{"compound": "Ga7P6As", "space_group": "Imm2", "system": "+2% uniaxial strain along [100], other dimensions held", "method": "MACE-MPA-0 (machine-learned potential)", "strain energy [meV atom⁻¹]": 3.620, "applied uniaxial stress (σ > 0 for tension) [GPa]": 2.683}
{"compound": "AgBr3K", "space_group": "R3c", "method": "PET-OMat-S (machine-learned potential)", "formation energy [eV atom⁻¹]": -0.99}
{"compound": "rocksalt CrN", "method": "GGA-PBE", "remark": "not the ground state", "bulk modulus K [GPa]": 201, "experiment": "bulk modulus 257 GPa (powder, 300 K, synchrotron X-ray diffraction in a large-volume press)"}
{"compound": "Cu3Ni3Sn2", "space_group": "Pmm2", "system": "+3.6% uniaxial strain along [001]", "method": "GGA-PBE", "largest Ni–ligand distance in the first coordination shell [Å]": 2.947, "average Poisson strain [%]": -1.261}
{"compound": "ReSSe", "space_group": "R3m", "method": "PBE+D3(BJ)", "near-Fermi-level density of states (DOS, window half-width ≈ 0.2 eV) [states/eV per atom]": 0.692, "Fermi-surface average of v_F [10⁵ m/s]": 3.512}
{"compound": "ordered Sn0.25Si0.75O2", "space_group": "C2/m", "method": "GGA-PBEsol", "computed smallest valence-to-conduction band gap at the same k-point [eV]": 2.994}
{"compound": "AgCu2In", "space_group": "F-43m", "method": "r2SCAN+SOC", "volume per atom [A^3/atom]": 15.4}
{"compound": "C3GeTi4", "space_group": "P-43m", "method": "PET-MAD-S 1.6 (machine-learned potential)", "lowest q = 0 optical phonon frequency ν_opt (minus sign if imaginary) [cm-1]": 117.2}
{"compound": "Al3As6Ga2In", "space_group": "Cm", "system": "-1.5% biaxial strain in the (001) plane, other dimensions held", "method": "HSE06@PBE", "computed VBM–CBM gap [eV]": 1.50}
{"compound": "Pb6S5Se", "space_group": "C2/m", "system": "+1.5% biaxial strain in the (100) plane", "method": "GGA-PBEsol", "volume per atom [A^3/atom]": 26.6}
{"compound": "hcp La", "space_group": "P63/mmc", "system": "+1.6% biaxial strain in the (0001) plane, other dimensions held", "method": "PET-OMat-S (machine-learned potential)", "lowest q = 0 optical phonon frequency ν_opt (minus sign if imaginary) [cm-1]": 13.40}
{"compound": "CaCuSe2", "space_group": "P4/mmm", "method": "r²SCAN", "volume per atom [A^3/atom]": 23.0}